Computed values

[r2SCAN+rVV10] NiPS3 (C2/m), +0.5% biaxial strain in the (001) plane: lattice constant a = 5.828 Å, lattice constant b = 10.10 Å, lattice constant c = 6.613 Å, density = 3.319 g/cm³, mean distance to the nearest neighbour = 2.116 Å, shortest distance from P to its first shell of neighbours = 2.032 Å; vs experimental value: NiPS3 (C2/m): a = 5.812 Å (on the paper's own axes)
[PBE+U] Cr3As2O8 (P21/c, #14): formation energy = -1.87 eV per atom
[GFN1-xTB (tight binding)] Si2CGe (R3m), +1% uniaxial strain along [0001], other dimensions held: calculated band gap = 0.00 eV
[DFT (PBEsol)] PbSrTi2O6 (Amm2, #38): electron effective mass = 0.70 electron masses
[GFN1-xTB (tight binding)] silicon carbide (R-3m, #166), ε_[11-20] = -1.6%, uniaxial: lowest optical phonon at the zone centre (negative if imaginary) = 202.2 cm⁻¹
[HSEsol] ScNbN2O (Cmmm, #65), ε_[010] = +1%, uniaxial: calculated band gap = 2.18 eV
[DFT (PBE)] GeSi2O6 (C2, #5), ε_[100] = +3%, uniaxial: lattice constant a = 9.070 Å, lattice constant b = 4.978 Å, lattice constant c = 5.533 Å, density = 2.988 g/cm³, mean distance to the nearest neighbour = 1.645 Å, shortest distance from Ge to its first shell of neighbours = 1.757 Å
[SevenNet-l3i5 (machine-learned potential)] Cu6AlSi (Pmm2): bulk modulus = 141 GPa
[vdW-DF] CdB2I8 (P-3m1, #164), lattice parameters set to MgB2I8 values: calculated smallest direct gap = 0.577 eV
[DFT (PBEsol)] ordered CuIn0.5Al0.5O2 (C2/m, #12), ε_[100] = -0.5%, uniaxial (remark: doubtful): mean transverse strain = 0.086 %
[DFT-LDA] ordered InP0.5Sb0.5 (P-4m2, #115), +3.6% [100]/[001] shear strain: energy relative to the unstrained cell = 3.888 meV/atom, shear stress = 1.195 GPa
[PBE+D3(BJ)] TlGaSSe (P-6m2), +1% uniaxial strain along [1-100]: lattice constant a = 3.915 Å, lattice constant c = 15.83 Å, density = 6.127 g/cm³, mean distance to the nearest neighbour = 2.537 Å, shortest distance from Se to its first shell of neighbours = 2.510 Å, longest distance from Se to its first shell of neighbours = 2.519 Å
[DFT (PBE)] Na4BaN2 (I41/amd, #141): formation energy = 0.12 eV per atom
[DFT (PBEsol)] GaAl7N8 (Pmm2), +1% uniaxial strain along [001]: electron effective mass = 0.37 electron masses
[B3LYP] rutile-type calcium chloride, at p = 1.5 GPa: calculated band gap = 7.23 eV; vs experimental value: CaCl2 (Pnnm) at ambient pressure: band gap = 10.5 eV (single crystal, XPS and quantum yield)
[DFT (PBEsol)] CaMnSe2 (I41/amd, #141): calculated band gap = 1.04 eV